Computed values

At the LDA level, Ti₂ZrC₃ [I4/mmm] shows a ΔH_f of -0.85 eV atom⁻¹.

According to PET-OMAD-S (machine-learned potential), ordered Hf₀.₂₅Zr₀.₇₅N [Pm3̄m] has a ΔH_f of -1.97 eV atom⁻¹.

At the MACE-MPA-0 (machine-learned potential) level, Ti₂Mo₂CN [I4̄m2] shows a ΔH_f of -0.57 eV atom⁻¹.

According to PBEsol, Hf3BPb [Pm-3m] has a ΔH_f of -0.29 eV atom⁻¹.

At the PET-OMat-S (machine-learned potential) level, ZnMg₂N₂ [P3̄m1] shows a ΔH_f of -0.31 eV atom⁻¹.

At the PBE level, YGa₆ [Pm3̄m] shows a ΔH_f of 0.45 eV atom⁻¹.

At the LDA level, M'-YTaO₄ [P2/c] shows a ΔH_f of -3.67 eV atom⁻¹. Experiment gives it a formation enthalpy of -2067 kJ/mol (M' monoclinic, powder, 298 K, oxide melt solution calorimetry with literature oxide enthalpies).

According to r2SCAN, rock salt BaSe [Fm3̄m] has a ΔH_f of -2.39 eV atom⁻¹. Experimentally, it has a formation enthalpy of -89 kcal/mol (298.15 K).

According to PET-OMAD-S (machine-learned potential), AuGa₂ [Fm3̄m] has a ΔH_f of -0.24 eV atom⁻¹.

According to r2SCAN, TiAgAl₂ [I4̄m2] has a ΔH_f of -0.16 eV atom⁻¹.

According to PBEsol, SnPb₃Te₄ [Pm3̄m] has a ΔH_f of -0.35 eV atom⁻¹.

According to PET-OMAD-S (machine-learned potential), Sr3SnTe4 [Pm-3m] has a ΔH_f of -1.37 eV atom⁻¹.

At the r2SCAN level, RuPtAgGa [F4̄3m] shows a ΔH_f of 0.01 eV atom⁻¹.

At the r2SCAN level, ScInAlN₃ [P3m1] (remark: doubtful: it includes the strain energy of another functional's geometry) shows a ΔH_f of -1.06 eV atom⁻¹.

At the revPBE level, Rb₄Br₃F [Pm3̄m] shows a ΔH_f of -2.17 eV atom⁻¹.

At the PET-OMat-S (machine-learned potential) level, Hf2TaWN2 [P4mm] shows a ΔH_f of -0.48 eV atom⁻¹.